{"formula": "BaPbSn₂O₆", "sg": "No. 107", "case": "on the lattice of BaPbTi2O6", "xc": "revTPSS", "calculated electronic band gap [eV]": 2.57}
{"formula": "Hf3Co4Ni2Si6", "sg": "F222", "xc": "GGA-PBEsol", "enthalpy of formation [eV/atom]": -0.81}
{"formula": "MnZnO₃", "sg": "No. 155", "case": "+3% biaxial strain in the (0001) plane", "xc": "GGA-PBEsol", "largest atomic spin magnetic moment [μ_B]": 2.275, "average in-plane stress (tensile positive) [GPa]": 9.968}
{"formula": "AgCoO₂", "sg": "No. 123", "case": "at 16 GPa", "xc": "GGA-PBE", "remark": "not the ground state", "volume change [%]": -9.715}
{"formula": "Ni₄B₃", "sg": "No. 15", "xc": "GGA-PBE", "shortest B–X distance (X in the first shell) [Å]": 1.873, "distance from boron to the furthest atom in its first coordination sphere [Å]": 2.137}
{"formula": "CsS₂O₆", "sg": "No. 166", "xc": "r2SCAN+D4", "C13 [GPa]": 92.00, "C33 [GPa]": 279.5, "C44 [GPa]": 82.52, "νH": 0.241, "vL (polycrystal) [km/s]": 7.494, "transverse sound velocity vt of the polycrystalline aggregate [km/s]": 4.375}
{"formula": "Mo₃TaS₆Se₂", "sg": "No. 156", "xc": "SCAN", "calculated electronic band gap [eV]": 0.00}
{"formula": "Tl₂Ga₂P₂SbAs", "sg": "No. 25", "xc": "SevenNet-0 (machine-learned potential)", "remark": "doubtful: it relaxed to a cell whose proportions differ from the given one's by over 8%", "wavenumber of the lowest-lying optical phonon at the Brillouin zone centre (negative if imaginary) [cm-1]": 27.41}
{"formula": "Ge3Si3N8", "sg": "P-6", "case": "-0.75% biaxial strain in the (0001) plane", "xc": "GGA-PBE", "average electron effective mass [m_0]": 0.38}
{"formula": "GeBi3SbTe7", "sg": "P3m1", "xc": "HSE06@PBE", "remark": "doubtful: the step to a band edge, which was taken from another method's bands, may not hold here", "calculated electronic band gap [eV]": 0.53}
{"formula": "NbSiP", "sg": "No. 129", "case": "on the lattice of NbSiAs", "xc": "r²SCAN", "K0 [GPa]": 130}
{"formula": "ScYN2", "sg": "P3m1", "xc": "GGA-PBEsol", "density ρ [g/cc]": 4.439, "average distance from each atom to its closest neighbor [Å]": 2.179, "cell parameter a [Å]": 3.835, "lattice parameter c [Å]": 4.755, "average nearest-neighbor distance at the 4-coordinate Y site [Å]": 2.247}
{"formula": "ZnHfO₃", "sg": "No. 161", "xc": "GGA-PBEsol", "remark": "doubtful", "enthalpy of formation [eV/atom]": -2.71}
{"formula": "GeBi₂Te₄", "case": "two-dimensional (2D) nanosheet, +3% biaxial strain in its plane", "xc": "GGA-PBE", "wavenumber of the lowest-lying optical phonon at the Brillouin zone centre (negative if imaginary) [cm-1]": -49.60}
{"formula": "AgCuIn", "sg": "P3m1", "xc": "RPBE", "cell volume per atom [Å^3/atom]": 18.7}
{"formula": "Nb₅P₆", "sg": "No. 193", "case": "-1.5% biaxial strain in the (0001) plane", "xc": "GGA-PBEsol", "lattice strain perpendicular to the (0001) planes [%]": 1.312}
{"formula": "Fe4AsP", "sg": "P4mm", "xc": "SCAN", "remark": "doubtful: it includes the strain energy of another functional's geometry", "enthalpy of formation [eV/atom]": -0.15}
{"formula": "VHfCN", "sg": "No. 160", "xc": "GGA-PBEsol", "density ρ [g/cc]": 10.40, "average distance from each atom to its closest neighbor [Å]": 2.136, "cell parameter a [Å]": 3.076, "lattice parameter c [Å]": 14.93, "average nearest-neighbor distance at the 6-coordinate V site [Å]": 2.120}
{"formula": "Sc₂InGaO₆", "sg": "No. 164", "xc": "GGA-PBEsol", "average electron effective mass [m_0]": 0.29}
{"formula": "BiSb", "sg": "R3m", "xc": "MACE-MPA-0 (machine-learned potential)", "remark": "doubtful: it relaxed to a cell whose proportions differ from the given one's by over 8%; without LO-TO splitting", "highest phonon wavenumber at q = 0 (without LO–TO splitting) [cm-1]": 132}
{"formula": "InGa3AlN5", "sg": "P1", "case": "P1 order with 80% unlike pairs", "xc": "GGA-PBE", "density ρ [g/cc]": 5.689, "average distance from each atom to its closest neighbor [Å]": 1.958, "cell parameter a [Å]": 5.653, "b-axis lattice constant [Å]": 6.540, "lattice parameter c [Å]": 7.279}
{"formula": "C", "case": "two-dimensional (2D) nanosheet, -1.6% biaxial strain in its plane", "xc": "PET-OMat-S (machine-learned potential)", "wavenumber of the lowest-lying optical phonon at the Brillouin zone centre (negative if imaginary) [cm-1]": 857.7}
{"formula": "spinel Ni₂GeO₄", "case": "+1.5% biaxial strain in the (001) plane, other dimensions held", "xc": "PBEsol0", "magnetic moment [μ_B/atom]": 0.57}
{"formula": "FeB", "sg": "No. 62", "case": "+0.5% uniaxial strain along [001]", "xc": "GGA-PBEsol", "cell volume per atom [Å^3/atom]": 7.7, "measured": "unstrained FeB (Pnma): volume = 8.23 Å³/atom (300 K, diffraction)"}
{"formula": "Ta₂As₃", "sg": "No. 62", "xc": "GGA-PBEsol", "enthalpy of formation [eV/atom]": -0.33}
{"formula": "Cd₃HgZnSe₅", "sg": "No. 8", "xc": "r²SCAN", "cell volume per atom [Å^3/atom]": 27.6}
{"formula": "GeSi₂", "sg": "No. 164", "case": "+1.2% uniaxial strain along [1-100]", "xc": "GFN1-xTB (tight binding)", "cell volume per atom [Å^3/atom]": 22.8}
{"formula": "cubic perovskite BaGeO₃", "sg": "No. 221", "case": "at 8 GPa", "xc": "LDA", "remark": "doubtful: the gap is so narrow that the bands may be crossed or inverted", "calculated electronic band gap [eV]": 0.04}
{"formula": "GaSc₂N₃", "sg": "No. 156", "xc": "GGA-PBEsol", "harmonic average of the effective mass of holes over crystal directions [m_0]": 3.402}
{"formula": "GaB₅P₃As₃", "sg": "No. 156", "case": "+0.5% uniaxial strain along [0001]", "xc": "WC", "average DOS within approximately ±0.4 eV of the Fermi level [states/eV per atom]": 0.167}
{"formula": "TaWGe₂Si₂", "sg": "No. 38", "xc": "r²SCAN", "enthalpy of formation [eV/atom]": -0.15}
{"formula": "WMoS₂Te₂", "sg": "No. 187", "case": "-0.5% uniaxial strain along [0001]", "xc": "PET-OMAD-S+D3(BJ) (machine-learned potential)", "remark": "without LO-TO splitting", "highest phonon wavenumber at q = 0 (without LO–TO splitting) [cm-1]": 426}